{"compound": "ordered In2Se0.5S0.5", "space_group": "Amm2", "system": "(001) in-plane biaxial strain of +0.5%", "method": "r²SCAN", "volume per atom [Å³ per atom]": 26.0}
{"compound": "Ag6AsPS6", "space_group": "R3", "system": "at 1 GPa", "method": "r2SCAN+D3(BJ)", "volume per atom [Å³ per atom]": 20.0}
{"compound": "Cs2CoSeSF", "space_group": "Cm", "system": "uniaxially strained by -1% along [11-20]", "method": "HSE", "volume per atom [Å³ per atom]": 23.1}
{"compound": "ordered SnS0.25Se0.25Te0.5", "space_group": "P4/mmm", "method": "SevenNet-l3i5 (machine-learned potential)", "volume per atom [Å³ per atom]": 29.5}
{"compound": "KInBiH", "space_group": "P3m1", "method": "LDA", "volume per atom [Å³ per atom]": 26.5}
{"compound": "BaPt3Cu2", "space_group": "P6/mmm", "method": "TM", "volume per atom [Å³ per atom]": 17.6}
{"compound": "FeNi5", "space_group": "Cmmm", "method": "PET-OMat-S (machine-learned potential)", "volume per atom [Å³ per atom]": 10.9}
{"compound": "Zr4Pt7Ge6", "space_group": "Im-3m", "system": "at 5 GPa", "method": "GGA-PBEsol", "volume per atom [Å³ per atom]": 16.2}
{"compound": "C7H16F3NO3S", "space_group": "P-1", "system": "P = 0.5 GPa", "method": "PET-OMAD-S+D3(BJ) (machine-learned potential)", "volume per atom [Å³ per atom]": 9.0, "measured": "C7H16F3NO3S (P-1) at ambient pressure: volume = 10.01 Å³/atom (173 K, diffraction)"}
{"compound": "NiCo3Ge3Si", "space_group": "R3", "system": "(10-10) in-plane biaxial strain of -0.8%", "method": "PET-MAD-S 1.6 (machine-learned potential)", "volume per atom [Å³ per atom]": 11.6}
{"compound": "Ru5Ni2Si4", "space_group": "P3m1", "method": "GGA-PBEsol", "volume per atom [Å³ per atom]": 12.9}
{"compound": "GaAl5As6", "space_group": "Pmm2", "system": "(001) in-plane biaxial strain of -1.2%", "method": "LDA", "volume per atom [Å³ per atom]": 22.1}
{"compound": "Cd2Zn4S3Se3", "space_group": "P3m1", "method": "PET-MAD-S 1.6+D3(BJ) (machine-learned potential)", "volume per atom [Å³ per atom]": 22.6}
{"compound": "URh2Si2", "space_group": "I4/mmm", "method": "r²SCAN", "volume per atom [Å³ per atom]": 16.4, "measured": "volume = 16.08 Å³/atom (diffraction)"}
{"compound": "SrFeCr2O8", "space_group": "P-3m1", "method": "r²SCAN", "volume per atom [Å³ per atom]": 14.2}
{"compound": "BaMoSbO6", "space_group": "P-31c", "method": "GGA-PBEsol", "volume per atom [Å³ per atom]": 15.5}
{"compound": "Ge6Se5Te", "space_group": "C2/m", "method": "PET-MAD-S 1.6 (machine-learned potential)", "volume per atom [Å³ per atom]": 23.7}
{"compound": "CaMn2P2", "space_group": "P-3m1", "method": "r²SCAN", "remark": "doubtful", "volume per atom [Å³ per atom]": 17.7}
{"compound": "ordered Mg0.2Hg0.8S0.6Se0.4", "space_group": "R3m", "method": "HSE", "volume per atom [Å³ per atom]": 26.6}
{"compound": "2H-cuprous chromite", "system": "parallel spin configuration", "method": "GGA-PBEsol", "volume per atom [Å³ per atom]": 10.8, "measured": "CuCrO2 (P63/mmc): volume = 10.92 Å³/atom (diffraction)"}
{"compound": "CoTi2S4", "space_group": "C2/m", "method": "GGA-PBEsol", "volume per atom [Å³ per atom]": 14.8}
{"compound": "CFN", "space_group": "I4mm", "method": "LDA", "volume per atom [Å³ per atom]": 14.3}
{"compound": "Zr4MoCo", "space_group": "I422", "method": "MS2", "volume per atom [Å³ per atom]": 19.6}
{"compound": "RuAl2", "space_group": "Fddd", "system": "+2% biaxial strain in the (001) plane", "method": "optB86b-vdW", "volume per atom [Å³ per atom]": 14.3}
{"compound": "NaYCo4O8", "space_group": "F-43m", "system": "-1% biaxial strain in the (001) plane", "method": "r²SCAN", "volume per atom [Å³ per atom]": 10.4}
{"compound": "FeIr4", "space_group": "C2/m", "system": "(001) in-plane biaxial strain of -2%", "method": "PET-OMat-S (machine-learned potential)", "volume per atom [Å³ per atom]": 13.5}
{"compound": "Au6Al", "space_group": "R-3", "system": "at 10 GPa", "method": "r²SCAN", "volume per atom [Å³ per atom]": 16.3}
{"compound": "Ag2Zn5Al", "space_group": "Pbam", "system": "(010) in-plane biaxial strain of +2%", "method": "SevenNet-l3i5 (machine-learned potential)", "volume per atom [Å³ per atom]": 16.2}
{"compound": "Y3ScPt4Ag4", "space_group": "Cm", "system": "uniaxially strained by +2.4% along [100]", "method": "GGA-PBEsol", "volume per atom [Å³ per atom]": 19.3}
{"compound": "Rb2TiBrCl5", "space_group": "I4mm", "method": "PET-OMat-S (machine-learned potential)", "volume per atom [Å³ per atom]": 30.9}
{"compound": "Ba4PtSI2", "space_group": "P2/m", "method": "r²SCAN", "volume per atom [Å³ per atom]": 39.3}
{"compound": "Ba2SrY3Ag3Sn3", "space_group": "Imm2", "system": "-2% biaxial strain in the (100) plane", "method": "GGA-PBEsol", "volume per atom [Å³ per atom]": 27.6}